orthorhombic TaPd2 in No. 71, Mn replacing Pd, sublattice concentration 1/18 by r2SCAN meta-GGA => substitution energy 0.88 eV
beta-TeO3, Cr replacing Te, sublattice concentration 1/8 by DD-RSH-CAM => calculated widest gap near the Fermi level 3.117 eV, calculated gap between filled and empty levels 3.117 eV; vs experiment: undoped TeO3 (VF3-type rhombohedral (phase I, beta-TeO3), R-3c): band gap = 3.25 eV (powder)